Computed values

- Ag4Cu [#15]: r2SCAN volume per atom 16.2 Å^3/atom
- ordered SrSi0.5Ge0.5H6 [#166]: PBEsol volume per atom 9.6 Å^3/atom
- Sr2PbSnO6 [P21/c]: r2SCAN volume per atom 14.0 Å^3/atom
- ordered Zr0.8Ti0.2Zn [#123]: r2SCAN volume per atom 17.7 Å^3/atom
- Ti4PbSiN2 [#10]: PBEsol volume per atom 13.6 Å^3/atom
- NbRh [#11]: MACE-MPA-0 (machine-learned potential) volume per atom 16.1 Å^3/atom [lab value: NbRh (P4/mmm): volume 15.38 Å³/atom (diffraction)]
- Co2NiPt7Cu6 [P1]: EAM (force field) volume per atom 12.8 Å^3/atom
- Y5Ir4In [#123]: PBEsol volume per atom 20.7 Å^3/atom